At the PET-OMat-S (machine-learned potential) level, PbMgSn₃Se₂Te₃ (Amm2) (+1% biaxial (001) strain at constant perpendicular cell length) shows an E(ε) − E(0) of 1.923 meV atom⁻¹ and a ⟨σ∥⟩ (tension positive) of 0.978 GPa.
According to HISS+SOC, LaNiAs2 (P4/nmm) (+1% biaxial strain in the (001) plane) has a computed band-gap energy of 0.00 eV.
According to DFT-HSE06, InB3P3As (Cm) (at 6 GPa) (remark: doubtful) has a computed minimum direct band gap of 0.820 eV.
According to r2SCAN+D3(BJ), C₈H₁₂O₄ (P1̄) has an atomic volume of 7.9 Å³/atom. In experiments on it, the volume is 8.83 Å³/atom (296 K, diffraction).
According to DFT-HSE06, In8Al (I4/mmm) has a computed band-gap energy of 0.00 eV.
According to PBEsol+SOC, U₂Ta (P6/mmm) has a computed band-gap energy of 0.00 eV.
According to optB88-vdW, CoAg₃ (Pm3̄m) has a bulk modulus B of 103 GPa.
At the DFT-PBEsol level, Cu₂Sn₂Te₃ (P2₁/c) shows an atomic volume of 24.4 Å³/atom.